Simulation summary

Task: estimate the hybrid DFT (HSE06) result for the point defect N$_{O}$ in LaYSbO$_2$ (space group I4mm, No. 107) (1 in every 10 substituted).
Answer: near-Fermi-level density of states (DOS, window half-width ≈ 0.4 eV) 0.141 states/eV per atom

Task: estimate the DFT (r2SCAN) result for the point defect Al$_{Nb}$ in A15 triniobium germanide (space group Pm-3n, No. 223) (1 in every 24 substituted).
Answer: a-axis lattice constant 5.143 Å, average nearest-neighbor distance at the 14-coordinate dopant site 3.013 Å and volume change per atom -0.216 %

Q: What does r2SCAN+D3(BJ) give for antiferrodistortive strontium titanium oxide?
A: The calculated largest eigenvalue gap in the neighborhood of the Fermi level is 2.339 eV and the calculated E$_{LUMO}$ − E$_{HOMO}$ is 2.339 eV.
Experiment gives it a band gap of 3.22 eV (perovskite, single crystal, 8 K, photoluminescence).

Task: estimate the hybrid DFT (HSE06) result for Zn substituting for Cu in CuAlTe2 (space group I-42d) (1 in 8) (remark: doubtful: it includes the strain energy of another functional's geometry).
Answer: substitution energy 1.35 eV

Task: estimate the DFT (r2SCAN) result for the point defect Mn$_{As}$ in cadmium diarsenide (space group I4$_1$22, No. 98) (1 in every 16 substituted).
Answer: substitution energy 1.86 eV

Q: What does r2SCAN+rVV10 give for Ni$_3$CuAl$_2$ (space group Cmmm, No. 65)?
A: The near-Fermi-level density of states (DOS, window half-width ≈ 0.4 eV) is 0.456 states/eV per atom.

Task: estimate the r2SCAN+D3(BJ) result for CaAg$_2$GeS$_4$ (space group I222, No. 23).
Answer: calculated smallest direct gap 0.838 eV

Q: What does vdW-DF2 give for a two-dimensional crystal of Hf$_3$PtS$_8$?
A: The valence band maximum below the vacuum level is 6.50 eV.

Task: estimate the TASK result for OsAl$_2$B$_2$ (space group P4/mbm, No. 127).
Answer: near-Fermi-level density of states (DOS, window half-width ≈ 0.4 eV) 0.198 states/eV per atom

Q: What does LDA (VWN) give for indium monobismuthide (space group P4/nmm, No. 129)?
A: The near-Fermi-level density of states (DOS, window half-width ≈ 0.4 eV) is 0.356 states/eV per atom.

Q: What does LDA (VWN) give for an AuAg(10-11) slab (space group P-3m1, No. 164) (film 9.6 angstroms in thickness)?
A: The near-Fermi-level density of states (DOS, window half-width ≈ 0.2 eV) is 0.289 states/eV per atom.

Task: estimate the vdW-DF2 result for the point defect Mn$_{Rh}$ in RhIrAl$_4$ (space group P4/mmm, No. 123) (1 in every 4 substituted) (remark: doubtful: it includes the strain energy of another functional's geometry).
Answer: substitution energy 1.02 eV

Q: What does r2SCAN+D3(BJ)-ATM give for an Y$_2$CuAl$_3$(11-20) slab (space group P3m1, No. 156) (film 4.4 angstroms in thickness)?
A: The surface energy is 1.52 J/m².

Q: What does DFT (PBEsol) give for MnIn$_2$SnO$_6$ (space group R-3, No. 148) (remark: not the ground state)?
A: The near-Fermi-level density of states (DOS, window half-width ≈ 0.4 eV) is 0.168 states/eV per atom, the spin polarization near E$_F$ is 87.99 % and the maximum atom-resolved spin moment is 4.162 μ_B.

Task: estimate the DFT (r2SCAN) result for Sc$_2$Zr$_2$O$_7$ (space group C2/m, No. 12).
Answer: formation energy from the elements -3.67 eV per atom

Task: estimate the vdW-DF2 result for YSc3Ge8 (space group C222) (remark: doubtful: it includes the strain energy of another functional's geometry).
Answer: formation energy from the elements -0.17 eV per atom